DFT results

- In2AuCu2 [P3m1, #156], (10-10) biaxial strain, ε = +1%: GGA-PBEsol volume 17.7 Å³ per atom
- MoW2HfN4 [P-3m1, #164], (11-20) biaxial strain, ε = +2.4%: GGA-PBEsol electronic density of states near the Fermi level (within about 0.2 eV) 0.373 states/eV per atom, E(ε) − E(0) 26.30 meV per atom, half-trace of the in-plane stress tensor (compression negative) 16.72 GPa
- orthorhombic nickel monogermanide, (010) biaxial strain, ε = -2%: GGA-PBE longest Ni bond length in the first coordination shell 2.815 Å, strain perpendicular to the (010) plane 2.552 %
- Bi4NiPdCs4 [C2/m, #12]: PET-OMat-S (machine-learned potential) lowest q = 0 optical phonon frequency ν_opt (minus sign if imaginary) 21.20 cm-1
- GaReMg4 [F-43m, #216]: GGA-PBEsol volume 17.9 Å³ per atom
- titanium orthosilicate [P2, #3], sheared by +3% between the [100] and [001] axes: GGA-PBEsol mean NN distance 1.676 Å, minimum distance from O to its nearest neighbors 1.625 Å, longest O bond length in the first coordination shell 1.818 Å
- InCo6GaN2 [P4/mmm, #123]: PET-OMat-S (machine-learned potential) lowest q = 0 optical phonon frequency ν_opt (minus sign if imaginary) 70.35 cm-1
- MgSnGe2N4 [Cm, #8]: GGA-PBEsol E_f -0.20 eV atom⁻¹
- tungsten(IV) selenide, ultrathin sheet: GGA-PBE electron affinity 3.54 eV
- GeSb2SeTe3, ultrathin sheet, +1% uniaxial strain along the shortest lattice vector: PBE0@PBE theoretical minimum direct energy gap 1.776 eV
- CdI2-type palladium ditelluride, (0001) biaxial strain, ε = +3.6%: GGA-PBEsol lowest q = 0 optical phonon frequency ν_opt (minus sign if imaginary) 63.55 cm-1
- Cs2PNO6 [Pm, #6], (100) biaxial strain, ε = +2%: WC theoretical Eg 2.94 eV
- B1 ytterbium(II) telluride: PBE+SOC volume 30.7 Å³ per atom; vs experiment: volume = 32.31 Å³/atom (diffraction)
- wurtzite cadmium(II) selenide, +3% [0001] uniaxial strain: bond-order (force field) (remark: without LO-TO splitting) top zone-centre optical mode 224 cm-1
- Au2Sc [I4/mmm, #139]: GGA-PBEsol lattice parameter a 3.508 Å, length of lattice vector c 8.691 Å, theoretical density 13.63 g/cm³, mean NN distance 2.850 Å; vs experiment: a = 3.508, c = 8.725 Å (MoSi2 type)
- GeSSe [P3m1]: PET-MAD-S 1.6+D3(BJ) (machine-learned potential) bulk elastic modulus 39 GPa